Q: What does DFT (LDA) give for Ba2ScTaO6 (P4/mmm) (remark: doubtful)?
A: The ⟨ε∞⟩ is 5.197.

Task: estimate the PBE+D3(BJ) result for β-sodium disulfide (P6_3/mmc, hexagonal) (remark: doubtful).
Answer: ⟨ε∞⟩ 4.093 and directionally averaged long-wavelength refractive index 2.023

Task: estimate the DFT-PBE result for MgCdTe2 (P3m1) (remark: doubtful).
Answer: ⟨ε∞⟩ 6.824 and directionally averaged long-wavelength refractive index 2.612

Task: estimate the DFT-PBEsol result for w-aluminum nitride.
Answer: ⟨ε∞⟩ 4.603, directionally averaged long-wavelength refractive index 2.145 and ne − no 0.053
Measurements on AlN (P63mc) find an electronic permittivity of 4.6 and a refractive index of 2.15 (at 413.3 nm).

Task: estimate the PBE+D3(BJ) result for WZ indium phosphide (-1% uniaxial deformation along [0001]) (remark: doubtful).
Answer: ⟨ε∞⟩ 11.18
When unstrained InP (zincblende, F-43m) is measured, the electronic permittivity is 9.55.

Q: What does DFT-PBEsol give for wurtzite magnesium telluride (P6_3mc, hexagonal) ((0001) in-plane biaxial strain of +0.5%)?
A: The ⟨ε∞⟩ is 5.565, the directionally averaged long-wavelength refractive index is 2.359 and the ne − no is 0.025.

Task: estimate the DFT-PBE result for cubic boron arsenide ((001) in-plane biaxial strain of -0.5%).
Answer: ⟨ε∞⟩ 9.830

Q: What does DFT-PBEsol give for rock-salt sodium fluoride (+2% equibiaxial strain in (111), other strain components zero)?
A: The ⟨ε∞⟩ is 1.875, the directionally averaged long-wavelength refractive index is 1.369 and the ne − no is -0.004.
Experiment gives unstrained NaF (Fm-3m) an electronic permittivity of 1.7 (square of refractive index). Experiment gives unstrained NaF (NaCl structure, Fm-3m) a refractive index of 1.325 (at 589 nm, 298 K).

Q: What does DFT-PBEsol give for trigonal BeZnO2 (P3m1, trigonal) (-1.5% uniaxial deformation along [1-100])?
A: The ⟨ε∞⟩ is 3.931.

Task: estimate the DFT-PBE result for monoclinic GeSi3O8 (C2/m, monoclinic).
Answer: ⟨ε∞⟩ 3.663 and directionally averaged long-wavelength refractive index 1.914

Task: estimate the PBE+D3(BJ) result for hexagonal WMoS4 (P-6m2, hexagonal) (+2.4% equibiaxial strain in (0001), other strain components zero) (remark: doubtful).
Answer: ⟨ε∞⟩ 12.38 and directionally averaged long-wavelength refractive index 3.519

Task: estimate the DFT-PBEsol result for trigonal GaAlN2 (P3m1, trigonal).
Answer: ⟨ε∞⟩ 5.235, directionally averaged long-wavelength refractive index 2.288 and ne − no 0.041
When Al0.5Ga0.5N (alloy, P63mc) is measured, the electronic permittivity is 4.4 (film, in the basal plane, infrared ellipsometry).